When ScVO4 (I41/amd) is measured, the optical gap is 3.49 eV (77 K, lowest band of the luminescence excitation spectrum). QSGW gives scheelite-type ScVO4 (I41/a) a calculated band gap of 4.94 eV. r2SCAN meta-GGA gives GaZn3Y (I4mm, tetragonal) a net spin moment of 0.00 μB/atom. r2SCAN meta-GGA gives ScAl2CON (R-3m) a ρ of 3.51 g cm⁻³, an E_hull (compound itself excluded from the hull) of 24 meV per atom and an atomisation energy per atom of 6.22 eV atom⁻¹. r2SCAN meta-GGA predicts that Mn2ZnCu3Ge2Se8 (P-4, tetragonal) has an average volume per atom of 22.9 A^3/atom. r2SCAN meta-GGA gives the (221) surface of CuAu3 (Pm-3m) a specific surface energy of 1.08 J/m2. r2SCAN meta-GGA predicts that AuRh24Co23As24 (Pm, monoclinic) has a bulk modulus B of 197 GPa. Measurements on CdGeP2 (I-42d) find a band gap of 1.8 eV. G0W0 from r2SCAN gives chalcopyrite CdGeP2 (I-42d) a calculated G₀W₀ gap of 1.72 eV. r2SCAN meta-GGA gives a (041)-oriented surface of FeTh2B10 (Pbam, orthorhombic) (spin-unpolarized) a specific surface energy of 2.00 J/m2. GGA-PBEsol predicts that a (211)-oriented surface of Zr3P (P42/n, tetragonal) has a specific surface energy of 1.98 J/m2. r2SCAN meta-GGA predicts that V3C2 (Cmcm, orthorhombic) has a modulus of rigidity of 173 GPa and a modulus of elasticity of 432 GPa. r2SCAN meta-GGA predicts that a (111)-oriented surface of Ni21Ti2B6 (Fm-3m, cubic) (alternate slab termination, spin-restricted) has a specific surface energy of 2.50 J/m2. r2SCAN meta-GGA gives a (010)-oriented surface of SnTa3C (Cmcm, orthorhombic) (remark: on (010), with the saddle 0.49 eV below the gas) a r2SCAN NH3(g) dissociative chemisorption barrier of 0.00 eV.